{"compound": "delafossite AgAlO2", "space_group": "R-3m", "system": "-1% biaxial strain parallel to (0001)", "method": "PBEsol", "theoretical band gap [eV]": 1.51, "measured": "unstrained AgAlO2 (3-layer polytype, R-3m): band gap 3.2 eV (powder, diffuse reflectance)"}
{"compound": "CTiV", "space_group": "P-3m1", "system": "2 + 2 superlattice", "method": "PBEsol", "density of states within about 0.4 eV of the Fermi level [states/eV per atom]": 0.828, "shear modulus (Hill average) [GPa]": 96.03, "Young's modulus (Hill average) [GPa]": 245.1, "elastic constant C11 [GPa]": 412.7, "elastic constant C12 [GPa]": 86.07, "elastic constant C13 [GPa]": 73.18}
{"compound": "Sn2PbGeSe2Te2", "space_group": "Pm", "system": "+1.6% biaxial strain parallel to (001)", "method": "rVV10", "remark": "without LO-TO splitting", "highest zone-center phonon [cm-1]": 173}
{"compound": "Ta2Se3", "space_group": "P2_1/m", "system": "-3% biaxial strain parallel to (010)", "method": "r2SCAN", "lattice constant a [Å]": 6.415, "lattice constant b [Å]": 3.503, "lattice constant c [Å]": 8.992, "density [g/cm³]": 10.16, "mean distance to the nearest neighbour [Å]": 2.556, "shortest distance from Se to its first shell of neighbours [Å]": 2.495, "measured": "Ta2Se3 (P21/m): a = 6.495, b = 3.408, c = 9.206 Å (cell quoted from ICSD 42982, on the paper's own axes); unstrained Ta2Se3 (Mo2S3 type, P21/m): density 10.04 g/cm³ (X-ray density, X-ray diffraction)"}
{"compound": "InGeTe", "space_group": "R-3m", "system": "lattice fixed to that of InSnTe", "method": "HSE06", "theoretical band gap [eV]": 0.00}
{"compound": "In2Ga2BN5", "space_group": "I-4m2", "method": "HSE06", "theoretical band gap [eV]": 1.92}
{"compound": "MgCd2S3", "space_group": "Immm", "method": "r2SCAN", "remark": "without LO-TO splitting", "highest zone-center phonon [cm-1]": 262}
{"compound": "CsKS", "space_group": "F-43m", "method": "PBEsol+D3", "remark": "doubtful", "hole mass (harmonic mean over directions) [m_e]": 2.236}